## HfZrN2 [P-6m2]
GGA-PBEsol results
mean atomic volume: 11.6 Å³ per atom

## PdAg<sub>3</sub>Cu<sub>2</sub>Sn<sub>2</sub> [Pm], +1% biaxial strain in the (100) plane
PET-MAD-S 1.6 (machine-learned potential) results
mean atomic volume: 16.9 Å³ per atom

## Lu<sub>3</sub>CuS<sub>3</sub>Te<sub>2</sub> [P-62m], -3% biaxial strain in the (10-10) plane
GGA-PBE results
mean atomic volume: 35.4 Å³ per atom

## Lu [P6<sub>3</sub>/mmc]
optB88-vdW results
mean atomic volume: 28.1 Å³ per atom
measured: volume = 29.69 Å³/atom (diffraction)

## rock-salt CdTe [Fm-3m], -3% biaxial strain in the (001) plane
GGA-PBEsol results
mean atomic volume: 25.8 Å³ per atom
measured: unstrained CdTe (F-43m): volume = 34.01 Å³/atom (diffraction)

## Fe<sub>3</sub>PtSeTe<sub>3</sub> [P3m1]
GGA-PBEsol results
remark: doubtful
mean atomic volume: 17.7 Å³ per atom

## CoSe [P63/mmc], at 8 GPa
optB88-vdW results
mean atomic volume: 13.9 Å³ per atom
measured: CoSe (P63/mmc) at ambient pressure: volume = 15.12 Å³/atom (diffraction)

## GaPO<sub>4</sub> [I-4], +1.2% uniaxial strain along [110]
MACE-MPA-0 (machine-learned potential) results
mean atomic volume: 16.1 Å³ per atom
measured: unstrained GaPO4 (P3121): volume = 12.60 Å³/atom (173 K, diffraction)

## Au3In4Sn2 [P-3m1], P-3m1 order with 67% unlike pairs
PET-OMat-S (machine-learned potential) results
mean atomic volume: 25.2 Å³ per atom

## InGa3SeS3 [P3m1]
PBE+D3(BJ) results
mean atomic volume: 23.4 Å³ per atom

## ordered Ba<sub>0.5</sub>Sr<sub>0.5</sub>TiO<sub>3</sub> [Cm]
GGA-PBEsol results
mean atomic volume: 12.3 Å³ per atom

## Ti2GaAl [Cmmm], -0.75% uniaxial strain along [010]
GGA-PBE results
mean atomic volume: 16.0 Å³ per atom

## rutile-type FeF<sub>2</sub>
GGA-PBEsol results
mean atomic volume: 12.0 Å³ per atom
measured: volume = 12.16 Å³/atom (diffraction)

## ordered In<sub>0.5</sub>Al<sub>0.5</sub>P [R-3m]
PET-OMAD-S (machine-learned potential) results
mean atomic volume: 18.1 Å³ per atom

## In<sub>4</sub>PN<sub>3</sub> [P-43m]
MACE-MPA-0+D3(BJ) (machine-learned potential) results
mean atomic volume: 17.6 Å³ per atom

## ordered Si<sub>0.375</sub>Ge<sub>0.625</sub> [P-43m], +1% biaxial strain in the (001) plane
GGA-PBE results
mean atomic volume: 22.8 Å³ per atom

## ordered ZnTe<sub>0.25</sub>S<sub>0.25</sub>Se<sub>0.5</sub> [P3m1], +2% biaxial strain in the (0001) plane
r²SCAN results
mean atomic volume: 24.0 Å³ per atom

## Ru<sub>7</sub>Si<sub>4</sub> [P-6m2]
MACE-MPA-0 (machine-learned potential) results
mean atomic volume: 14.1 Å³ per atom

## Ta<sub>2</sub>WRu [P4/mmm]
GGA-PBEsol results
mean atomic volume: 16.0 Å³ per atom

## GaInO<sub>3</sub> [C2/m], at 4 GPa
GGA-PBEsol results
mean atomic volume: 11.3 Å³ per atom
measured: GaInO3 (P63/mmc) at ambient pressure: volume = 11.42 Å³/atom (diffraction)

## CoF<sub>2</sub> [P4<sub>2</sub>/mnm], -0.8% biaxial strain in the (001) plane
GGA-PBEsol results
mean atomic volume: 11.2 Å³ per atom
measured: unstrained CoF2 (P42/mnm): volume = 11.69 Å³/atom (diffraction)

## Ti<sub>5</sub>HfCN<sub>5</sub> [Cm], +1% uniaxial strain along [100]
PET-MAD-S 1.6 (machine-learned potential) results
mean atomic volume: 10.1 Å³ per atom

## Mg2SnGeO6 [R3]
rigid-ion Morse (force field) results
mean atomic volume: 10.7 Å³ per atom

## HfSnS<sub>4</sub> [P-4m2], at 6 GPa
MACE-MPA-0 (machine-learned potential) results
mean atomic volume: 20.1 Å³ per atom

## Tl4Ga4SSe7 [P3m1]
r2SCAN+D3(BJ) results
mean atomic volume: 27.2 Å³ per atom

## Ag<sub>3</sub>Zn<sub>3</sub>Ge<sub>2</sub> [Pmm2], +0.8% biaxial strain in the (001) plane
r²SCAN results
mean atomic volume: 16.6 Å³ per atom

## ordered Rb<sub>0.4</sub>K<sub>0.6</sub>Cl [C2/m], +1.2% biaxial strain in the (010) plane
WC results
mean atomic volume: 27.1 Å³ per atom

## Ta<sub>2</sub>S<sub>5</sub> [Pbam], at 3 GPa
LDA results
mean atomic volume: 22.1 Å³ per atom

## SnC<sub>3</sub>O<sub>8</sub> [C2]
SevenNet-0 (machine-learned potential) results
mean atomic volume: 9.9 Å³ per atom

## ordered Al<sub>0.2</sub>Sc<sub>0.8</sub>N [R-3m], -1% biaxial strain in the (0001) plane
GGA-PBE results
mean atomic volume: 10.7 Å³ per atom

## O3-NaCrO<sub>2</sub>
MACE-MPA-0 (machine-learned potential) results
remark: not the ground state
mean atomic volume: 10.9 Å³ per atom

## BaNiSTe [Pmm2], at 1 GPa
GGA-PBEsol results
mean atomic volume: 24.2 Å³ per atom